DFT results

HfZr₂O₆ (hafnium zirconium oxide) (space group C2), uniaxially strained by +1.2% along [100]
functional: DFT (PBEsol)
computed lowest direct bandgap: 4.709 eV

SnGeF₈ (space group C2/m), uniaxially strained by +2% along [010]
functional: PBE+D3(BJ)
computed lowest direct bandgap: 3.634 eV

Sn₂S₃Se (space group P3m1), (0001) biaxial strain, ε∥ = +1.5%, ε⊥ = 0
functional: PBE+D3(BJ)
computed lowest direct bandgap: 0.958 eV

Ga₂Al₃Sb₅ (gallium aluminum antimonide) (space group R3m)
functional: hybrid DFT (HSE06)
computed lowest direct bandgap: 1.411 eV

Mg₃Sb₂ (magnesium antimonide) (space group P3̄m1), using the Mg₃Bi₂ cell parameters
functional: DFT (PBEsol)
remark: doubtful: the gap is so narrow that the bands may be crossed or inverted
computed lowest direct bandgap: 0.777 eV

RbCl (space group Pm-3m), +2.4% biaxial strain in the (110) plane, other dimensions held
functional: HSE06@PBE
computed lowest direct bandgap: 6.282 eV
measured: unstrained RbCl (Fm-3m): band gap 8.3 eV

RbKHgO₂ (rubidium potassium mercury oxide) (space group I4mm), uniaxially strained by +2.4% along [001]
functional: PBE0@PBE
computed lowest direct bandgap: 4.207 eV

Sc₂GeSiO₇ (space group Cm)
functional: DFT (LDA)
computed lowest direct bandgap: 4.668 eV

FeInO3 (space group R32), at 4 GPa
functional: hybrid DFT (HSE06)
computed lowest direct bandgap: 3.809 eV
largest single-site spin moment (m_max): 3.969 μ_B

Mg₂OsH₆ (magnesium osmium hydride) (space group Fm3̄m), (111) biaxial strain, ε∥ = +3%, ε⊥ = 0
functional: HSE06@PBE
computed lowest direct bandgap: 4.522 eV

wurtzite cadmium telluride, biaxially strained by +1% in the (0001) plane
functional: HSE06@PBE
computed lowest direct bandgap: 1.257 eV
measured: CdTe (P63mc): band gap 1.47 eV (film, UV-Vis absorption)

CaMgCl₄ (calcium magnesium chloride) (space group C2/m), +2% [010] uniaxial strain, lateral dimensions fixed
functional: r2SCAN+D4
computed lowest direct bandgap: 5.707 eV